First-principles data

Q: What does HSE06 give for B2 RuAl (Pm-3m) (-3.6% uniaxial strain along [001])?
A: The calculated E_g is 0.0 eV.
When unstrained RuAl (Pm-3m) is measured, the band gap is 0 eV (metallic, no gap).

Q: What does HSE06 give for BaSI (Immm)?
A: The calculated E_g is 3.3 eV.

Q: What does BEEF-vdW give for orthorhombic LaCuC2 (lanthanum copper carbide) (Amm2)?
A: The calculated E_g is 0.0 eV.

Task: estimate the revPBE0 result for tetragonal InGa2AlP4 (indium gallium aluminum phosphide) (I-4).
Answer: calculated E_g 3.0 eV

Task: estimate the LDA result for chalcostibite CuSbS2.
Answer: calculated E_g 0.6 eV
In experiments on it, the band gap is 1.5 eV (approximate).

Q: What does WC give for orthorhombic HfTaW2Si2 (hafnium tantalum tungsten silicide) (Fmm2)?
A: The calculated E_g is 0.0 eV.

Task: estimate the HSE06 result for orthorhombic BaSrRh2Co2As4 (C222).
Answer: calculated E_g 0.0 eV

Task: estimate the HSE06 result for tetragonal TaNbSi2P2 (P4mm).
Answer: calculated E_g 0.0 eV

Task: estimate the LDA result for monoclinic Cu2SnS3.
Answer: calculated E_g 0.0 eV

Task: estimate the GW (G0W0 from HSE06) result for Ag2NaIrH6 (Fm-3m).
Answer: calculated E_g 4.6 eV

Task: estimate the LDA (VWN) result for orthorhombic RbCa2Cl5 (rubidium calcium chloride) (Immm) (at p = 6 GPa).
Answer: calculated E_g 4.2 eV

Task: estimate the r²SCAN+D3(BJ) result for orthorhombic YTeO (Cmce).
Answer: calculated E_g 0.0 eV